Simulation summary

- LiPt5 [C2/m, no. 12]: PBEsol (remark: without LO-TO splitting) maximum zone-center phonon frequency (no LO-TO splitting) 424 cm⁻¹
- Al2BrITe2 [P1, no. 1]: HSE06+D3(BJ) average volume per atom 33 Å³ per atom
- Ga4InP2Sb3 [R3m, no. 160], pressurized to 4 GPa: r2SCAN (remark: without LO-TO splitting) maximum zone-center phonon frequency (no LO-TO splitting) 377 cm⁻¹
- CoFePbTa [F-43m, no. 216]: HSE06 bulk modulus B0 119 GPa
- Ge3Si2C3 [Fmm2]: PET-MAD-S 1.6 (machine-learned potential) enthalpy of formation 0.3 eV atom⁻¹
- Lu2PdAg [P4/mmm], +0.5% uniaxial strain along [110]: WC (remark: doubtful) electronic DOS in a window of about ±0.2 eV centered on the Fermi energy 0.570 states/eV per atom, average Fermi velocity 6.546 10⁵ m/s
- Y2Se2Te [Immm]: OFR2 calculated band gap 1.7 eV
- ZrRhPdAu [Pmmm], +0.8% uniaxial strain along [010]: r²SCAN+SOC electronic DOS in a window of about ±0.2 eV centered on the Fermi energy 0.195 states/eV per atom, average Fermi velocity 3.632 10⁵ m/s, ΔE vs. the undeformed cell 0.650 meV/atom, uniaxial stress (+ tensile, − compressive) 1.470 GPa
- delta-AuSn [P63/mmc], +1% uniaxial strain along [11-20]: HSE12s (remark: doubtful: differences from other cells or methods may come from unequal k-meshes, smearings or other settings) ΔE vs. the undeformed cell 0.552 meV/atom, uniaxial stress (+ tensile, − compressive) 0.796 GPa
- Mo3NbZr2 [R-3m, no. 166]: LDA electronic DOS in a window of about ±0.2 eV centered on the Fermi energy 0.653 states/eV per atom
- B2C2Mg [Pnnm, no. 58], under +1.8% shear between [010] and [001]: r²SCAN+D3(BJ)-ATM low-frequency dielectric constant 12
- Ba2ClP [R-3m, no. 166]: PET-OMat-S (machine-learned potential) average volume per atom 36 Å³ per atom [observed: volume 35.15 Å³/atom (diffraction)]
- CaMg2Bi2 [P-3m1], +1.5% biaxial strain in the (0001) plane, other dimensions held: SCAN0 calculated band gap 1.5 eV
- AgHSe [Aem2, no. 39], (100) in-plane biaxial strain of +3%: HSE06+D3(BJ) (remark: doubtful: it relaxed to a cell whose proportions differ from the given one's by over 8%) calculated band gap 2.1 eV
- N3NbTiZr [P312, no. 149]: HSE06 average volume per atom 11 Å³ per atom
- Ti2Rh [I4/mmm], +1% biaxial strain in the (100) plane, other dimensions held: r2SCAN mean nearest-neighbour distance 2.692 Å, shortest Rh–X distance (X in the first shell) 2.692 Å, distance from Rh to its farthest first-shell neighbor 2.692 Å
- KPdO6Br [P312]: r²SCAN+D3(BJ)-ATM (remark: doubtful) direction-averaged hole mass mh (harmonic mean) 5.695 m_e
- Ag4Pt2InAl [P-6m2]: HSE06 bulk modulus B0 110 GPa
- ordered Hg0.5Zn0.5Se [P6_3mc, no. 186]: Stillinger-Weber (force field) (remark: without LO-TO splitting) maximum zone-center phonon frequency (no LO-TO splitting) 317 cm⁻¹
- AsCaCdSbSr [Cmc2_1, no. 36]: r2SCAN lowest ω_opt(Γ) (< 0 if imaginary) 50.95 cm⁻¹
- Cs2RbGaF6 [R-3]: r2SCAN birefringence (ne − no) 0.000
- hexagonal CsMgCl3 [P63/mmc]: HSE06 calculated direct band gap 6.583 eV [observed: band gap 8.5 eV]
- CsRbAuAs [Ama2]: PET-MAD-S 1.6 (machine-learned potential) enthalpy of formation -0.6 eV atom⁻¹
- Al2Ge2O8Sr [P-3, no. 147]: SCAN calculated direct band gap 4.607 eV
- hexagonal InGaO3 [P63/mmc], -0.8% biaxial strain in the (11-20) plane: optPBE-vdW average volume per atom 12 Å³ per atom [observed: unstrained InGaO3 (P63/mmc): volume 11.42 Å³/atom (diffraction)]
- SnTi2Zn [C2/m, no. 12]: PBEsol electronic DOS in a window of about ±0.4 eV centered on the Fermi energy 0.798 states/eV per atom
- Al2B4Hf3 [R32, no. 155], +1.6% strain applied along the [1-100] axis: BEEF-vdW electronic DOS in a window of about ±0.2 eV centered on the Fermi energy 0.135 states/eV per atom, ΔE vs. the undeformed cell 2.778 meV/atom, uniaxial stress (+ tensile, − compressive) 4.419 GPa
- CuY2Zn [P4/mmm, no. 123]: r2SCAN D_calc 5.866 g/cm3, mean nearest-neighbour distance 3.026 Å, unit-cell edge length a 3.494 Å, unit-cell parameter c 7.113 Å, average nearest-neighbor distance at the 8-coordinate Cu site 3.008 Å
- Be5MgS2Te4 [P3m1, no. 156], +3% strain applied along the [0001] axis: TPSSh calculated band gap 1.2 eV
- Lu3N3O4Si2 [I-4m2, no. 119]: MACE-MPA-0 (machine-learned potential) bulk modulus B0 230 GPa
- beta-Al2O5Ti [Cmcm, no. 63], (100) in-plane biaxial strain of +0.75%: PBEsol lowest ω_opt(Γ) (< 0 if imaginary) 157.0 cm⁻¹, direction-averaged optical dielectric constant 4.163, direction-averaged n(0) 2.040 [observed: unstrained Al2O5Ti (Cmcm): refractive index 2.06 (at 589 nm, greatest principal value)]
- Cs2LiTlCl6 [Fm-3m]: DD-RSH-CAM calculated direct band gap 4.416 eV